Calculated properties

When unstrained CdGeAs2 (I-42d) is measured, the highest zone-centre phonon is 273.7 cm⁻¹ (room-temperature micro-Raman). r²SCAN predicts that chalcopyrite CdGeAs2 (space group I-42d, No. 122) (under uniaxial strain of -1.5% in the [110] direction) (remark: without LO-TO splitting) has a highest optical phonon frequency at Γ of 265 cm^-1.

HSE06 gives Ca2HfSe4 (space group I4/mmm, No. 139) a formation enthalpy of -1.63 eV per atom.

r²SCAN gives inverse Heusler Fe2CoSi (space group F-43m) a frequency of the lowest Γ-point optical mode (negative values denote imaginary frequencies) of 273.2 cm^-1.

GGA-PBEsol gives BaAgAuGa2 (space group Imm2) a density of states within about 0.2 eV of the Fermi energy of 0.391 states/eV per atom, an isotropic shear modulus μ (Hill approximation) of 19.99 GPa, an E_Hill of 54.47 GPa, a free-carrier plasma energy averaged over all directions of 4.410 eV, a product of resistivity and electron mean free path, averaged over directions of 18.13 10⁻¹⁶ Ω m² and a Poisson's ratio (Hill) of 0.362.

optB88-vdW gives BaCaAg4S4 (space group C2/m, No. 12) a volume of 22.6 Å³ per atom.

HSE06 predicts that Li2CsCl3 (space group Immm) has a volume of 24.7 Å³ per atom.

r²SCAN predicts that YGa2AlN4 (space group I-4) has a harmonic mean of the directional hole effective masses of 1.735 m₀.

GGA-PBEsol predicts that HfSnO4 (space group Cmmm) has a Θ_D (elastic) of 497.8 K.

LDA predicts that Y2HfP3 (space group I4/mmm) has a formation enthalpy of -1.59 eV per atom.

HSE06 predicts that La3AlO (space group Pm-3m, No. 221) (remark: without LO-TO splitting) has a highest optical phonon frequency at Γ of 359 cm^-1.

HSE06+D3(BJ) predicts that Ge2BiSbSe6 (space group R3, No. 146) has a calculated band gap of 0.52 eV.

PET-OMat-S (machine-learned potential) gives Ir4Ni (space group R-3m, No. 166) (-3% (0001) biaxial strain) (remark: without LO-TO splitting) a highest optical phonon frequency at Γ of 251 cm^-1.

Measurements on Sc2S3 (Fddd) find a band gap of 2.8 eV. revPBE0 predicts that Sc2S3 (space group Immm, No. 71) has a calculated band gap of 2.77 eV.

HSE06 gives NbCoRuSi2 (space group I-4m2, No. 119) (fixed NbCoNiSi2 cell) (remark: doubtful: the cells may be in different spin or electronic states, so their differences needn't come from the stated change) a density of states within about 0.2 eV of the Fermi energy of 0.381 states/eV per atom.

GGA-PBEsol gives HfLiNi (space group I4mm, No. 107) a Θ_D (elastic) of 275.4 K.

GGA-PBEsol gives RbLiGeF6 (space group P312, No. 149) a frequency of the lowest Γ-point optical mode (negative values denote imaginary frequencies) of 64.43 cm^-1, a mean electronic dielectric constant ε_∞ of 1.938, a mean long-wavelength refractive index of 1.392 and an optical birefringence (extraordinary minus ordinary) of -0.005.

HISS+SOC gives Ti2IrSi5 (space group C222, No. 21) a calculated band gap of 0.00 eV.

optB88-vdW predicts that Nb2WAl (space group P4/mmm, No. 123) has a density of states within about 0.4 eV of the Fermi energy of 0.766 states/eV per atom.

Experimentally, unstrained MgTa2O6 (P42/mnm) has a static permittivity of 28 (ceramic, 298 K). r²SCAN predicts that MgTa2O6 (space group P4_2/mnm, No. 136) (-1.5% (001) biaxial strain) has an ε_s of 30.3.

HSE06 gives MoIrGeSi (space group Cmmm) a formation enthalpy of -0.24 eV per atom.

WC gives Cu2SnSb (space group R-3m) (on the lattice of Au2SnSb) a density of states within about 0.2 eV of the Fermi energy of 0.496 states/eV per atom and a mean carrier speed at the Fermi energy of 8.379 10⁵ m/s.

HSE06 gives LaIrGa3 (space group I4mm, No. 107) a density of states within about 0.2 eV of the Fermi energy of 0.489 states/eV per atom.

GW (G0W0 from r2SCAN) predicts that beta-KrF2 has a calculated band gap of 7.23 eV.

r²SCAN gives LaPt2Si2 (space group I4/mmm, No. 139) a volume of 18.4 Å³ per atom.

LDA predicts that ordered Mo0.75W0.25Te2 (space group P-6m2, No. 187) (remark: doubtful: it includes the strain energy of another functional's geometry) has a formation energy referenced to the P-6m2 phases of MoTe2 and WTe2 of -0.931 meV per atom.

LDA predicts that SnGe (space group R-3m) (+1% biaxial strain in the (0001) plane) has a density of states within about 0.2 eV of the Fermi energy of 0.187 states/eV per atom and a mean carrier speed at the Fermi energy of 5.150 10⁵ m/s.

GGA-PBEsol predicts that Be2CdS2Se (space group Cmc2_1, No. 36) has a volume of 17.8 Å³ per atom.

r²SCAN predicts that RuGe (space group R-3m, No. 166) (fixed PtGe cell) has a mean NN distance of 2.572 Å and an average nearest-neighbor distance at the 7-coordinate Ru site of 2.608 Å.

r²SCAN predicts that HfIrCo4 (space group F-43m, No. 216) (remark: without LO-TO splitting) has a highest optical phonon frequency at Γ of 301 cm^-1.

LDA predicts that NbC (space group P-6m2, No. 187) has a frequency of the lowest Γ-point optical mode (negative values denote imaginary frequencies) of 514.6 cm^-1.

r²SCAN predicts that RbKNaRhH6 (space group P3m1, No. 156) has an ε_s of 5.9.

PET-MAD-S 1.6+D3(BJ) (machine-learned potential) gives PoTeSe4 (space group P2/m, No. 10) a formation enthalpy of -0.10 eV per atom.